First-principles data

We ran rev-vdW-DF2 on ordered AgGaS0.5Se1.5(1 0 0) (C2, no. 5) (film thickness 5.4 Å) and found that its electron affinity χ is 4.46 eV.
We ran HSE12 on Sr_U in WUB4 (Cmmm, no. 65) (site fraction 1/4) and found that its DOS within ~0.4 eV of E_F is 0.166 states/eV per atom, its spin polarisation of the electronic states near the Fermi level is 0.75 % and its largest local magnetic moment (spin contribution) is 1.700 μB.
We ran DFT-r2SCAN on Os2CeSi2(1 0 0) (I4/mmm, no. 139) (film thickness 6.2 Å) and found that its vacuum work function is 4.24 eV.
We ran r2SCAN-L on Au3Ge2(1 1 0) (P-1, no. 2) (film thickness 8.9 Å) and found that its vacuum work function is 4.68 eV.
We ran HSEsol on In3AsSb2 (Cm, no. 8) and found that its DOS within ~0.4 eV of E_F is 0.296 states/eV per atom.
When Al3Ir (P4_2/mnm, no. 136) is calculated with DFT-r2SCAN, the length of lattice vector a is 6.562 angstrom and the lattice constant c is 6.365 angstrom.
When the (010) surface of Hf6C5O (C2/m) (9.8 Å film) is calculated with DFT-PBEsol, the γ_surf is 4.39 J m-2.
We ran DFT-r2SCAN on Mo substituting for W in TaV2W2Si10 (I4/mmm) (25% Mo) and found that its length of lattice vector a is 3.185 angstrom, its lattice constant c is 39.30 angstrom, its average distance from the dopant site to its 10 nearest neighbors is 2.613 angstrom and its per-atom volume change ΔV/V_0 is -0.022 %.
We ran DFT-r2SCAN on ZnPd2Ta (P4/mmm, no. 123) and found that its cell volume per atom is 15.0 A^3/atom.
When TaTiMg(1 1 0) (P4/nmm, no. 129) (film thickness 9.2 Å) is calculated with r2SCAN+SOC, the DOS within ~0.2 eV of E_F is 1.046 states/eV per atom.
We ran r2SCAN+D3(BJ) on an ultrathin sheet of ordered BiSbS1.5Te1.5 (P2/m, no. 10) (2 ML) and found that its electron affinity χ is 4.82 eV.
We ran BEEF-vdW on Li_Cu (site 2 of 3) in Ga3Cu4MgCa2 (C222, no. 21) (site fraction 1/12) and found that its DOS within ~0.4 eV of E_F is 0.495 states/eV per atom.
We ran HISS on FeTlBr4 (Pnna, no. 52) (remark: not the ground state) and found that its calculated band gap is 3.43 eV.
As measured, Pb3AgLa5 (P63/mcm) has a = 9.773, c = 6.89 Å (powder X-ray diffraction). When Pb3AgLa5 (P6_3/mcm, no. 193) is calculated with DFT-r2SCAN, the ρ is 8.050 g/cm3, the mean NN distance is 3.303 angstrom, the length of lattice vector a is 9.846 angstrom, the lattice constant c is 6.998 angstrom and the mean interatomic distance between silver and its 8 nearest neighbouring atoms is 3.267 angstrom.
When Al2Ga4BiScN8 (Pm, no. 6) is calculated with DFT-HSE06, the photon energy at which the absorption coefficient reaches 10 μm⁻¹ is 2.582 eV, the reflectivity at 589 nm is 19.92 %, the n(589 nm) is 2.612, the imaginary part of the refractive index at 589 nm is 0.001, the n(193 nm) is 3.087 and the imaginary part of the refractive index at 193 nm is 1.264.
When ordered Cd0.6Hg0.4S0.2Te0.8(11-20) (R3m, no. 160) (film thickness 9.0 Å) is calculated with DFT (LDA), the ionization potential (IP) is 5.38 eV.
When InAg3Ca(1 0 0) (I4mm, no. 107) (film thickness 8.2 Å) is calculated with DFT-HSE06, the vacuum work function is 3.70 eV.
When a neutral Sc vacancy (site 2 of 4) in Sc5In3N8 (P2/m) (32-atom cell, from the pure elements) is calculated with DFT-HSE06 (remark: doubtful: it includes the strain energy of another functional's geometry), the E_f is 11.14 eV.
We ran r2SCAN+SOC on Sb_Sn (6-fold site) in Sn6V6Y (P6/mmm, no. 191) (site fraction 1/18) and found that its DOS within ~0.4 eV of E_F is 0.569 states/eV per atom.
When SnIn2Cu4Sb (Pm, no. 6) is calculated with vdW-DF-cx, the DOS within ~0.4 eV of E_F is 0.335 states/eV per atom.
We ran DFT-r2SCAN on V-phase AlSc2Si2(1 0 0) (film thickness 13.1 Å) and found that its DOS within ~0.2 eV of E_F is 0.439 states/eV per atom.
We ran DFT-PBEsol on PtPd8Sn2 (Immm) and found that its enthalpy of formation is -0.34 eV per atom.
When Ga4Rh (P-42_1c, no. 114) is calculated with DFT-PBEsol, the cell volume per atom is 16.0 A^3/atom.
We ran r2SCAN+D3(BJ) on ordered In0.5Ga0.5S0.75Se0.25 (Cm, no. 8) and found that its mean interlayer distance is 8.059 angstrom.
We ran DFT-PBEsol on Nb substituting for Cd in cinnabar CdTe (P3121) (1 in 12) and found that its length of lattice vector a is 4.517 angstrom, its lattice constant c is 10.27 angstrom, its average distance from the dopant site to its 4 nearest neighbors is 2.737 angstrom and its per-atom volume change ΔV/V_0 is -0.157 %.
When Ir3Fe2Ni2 (Cmcm) is calculated with GAM (remark: doubtful: it includes the strain energy of another functional's geometry), the ΔH_mix relative to Ir3Ni4 (I4/mmm) and Ir3Fe4 (I4/mmm) is -33.13 meV per atom.
When L12 Ru3Nb (Pm-3m, no. 221) is calculated with GAM, the DOS within ~0.4 eV of E_F is 1.198 states/eV per atom.
We ran rev-vdW-DF2 on Ga3PtSr (Cmcm, no. 63) and found that its calculated band gap is 0.00 eV.
When Nb13Au3 (Pmmm) is calculated with DFT-PBEsol, the DOS within ~0.4 eV of E_F is 1.068 states/eV per atom.
We ran vdW-DF3-opt2 on the (001) surface of Hf2NiC (Cmcm) (6.7 Å film) and found that its vacuum work function is 3.88 eV.
When Zn4Cu4Ca(1 0 1) (I4/m, no. 87) (film thickness 7.6 Å) is calculated with DFT (LDA), the vacuum work function is 4.25 eV.
We ran DFT-HSE06 on Sc3SiTe2 (C2/m) and found that its DOS within ~0.4 eV of E_F is 0.328 states/eV per atom.